Computed values

We ran PBEsol on orthorhombic ZrSiO4 (space group No. 65) (remark: doubtful: it includes the strain energy of another functional's geometry) and found that its formation energy is -2.98 eV atom⁻¹. As measured, ZrSiO4 (phase not stated) has a formation enthalpy of -2033.4 kJ/mol (298 K).

When monoclinic In3AlP2As2 (space group No. 8) (+4.5% biaxial strain parallel to (100)) is calculated with PBEsol, the d_max from In to its first coordination shell is 2.695 Å and the εzz (z normal to the (100) plane) is -2.516 %.

When monoclinic NbWMo2 intermetallic (space group No. 6) is calculated with PBEsol, the minimum distance from Mo to its nearest neighbors is 2.726 Å and the d_max from Mo to its first coordination shell is 2.759 Å.

When rock-salt ErSb (space group No. 225) (+1% biaxial strain parallel to (111)) is calculated with RPBE, the net spin moment is 1.39 μ_B/atom.

We ran PBE on rock-salt LiBr (space group No. 225) and found that its directionally averaged hole effective mass (harmonic mean) is 0.908 m0.

We ran PBE on trigonal HfNb2CN2 (space group No. 164) (keeping the TiNb2CN2 lattice) and found that its calculated energy gap is 0.00 eV.

We ran r2SCAN on a sheet of MnBi2Se2Te2 and found that its EA is 4.47 eV.

We ran PBEsol on cubic KAl2Ga intermetallic (space group No. 216) (remark: without LO-TO splitting) and found that its highest-frequency Γ mode without LO–TO splitting is 232 cm-1.

When monoclinic GeCO4 (space group No. 3) is calculated with SevenNet-0 (machine-learned potential) (remark: without LO-TO splitting), the highest-frequency Γ mode without LO–TO splitting is 1158 cm-1.

We ran PBE on monoclinic indium gallium oxide InGaO3 (space group No. 8) (-1.5% biaxial strain parallel to (100)) and found that its average volume per atom is 12.5 Å3/atom. Measurements on unstrained InGaO3 (P63/mmc) find a volume of 11.42 Å³/atom (diffraction).

We ran PBEsol on hexagonal K3Br2I (space group No. 187) (keeping the Tl3Br2I lattice) and found that its static dielectric constant is 5.3.

When tetragonal MnFePdNi intermetallic (space group No. 99) (under +2.25% shear between [100] and [001]) is calculated with PBEsol, the DOS near EF (about ±0.2 eV) is 0.730 states/eV per atom, the average electron speed at the Fermi level is 3.433 10⁵ m/s, the spin polarization near the Fermi level is -50.24 %, the highest spin magnetic moment among all atomic sites is 3.452 Bohr magnetons, the E(ε) − E(0) is 2.129 meV/atom and the shear stress component is 2.428 GPa.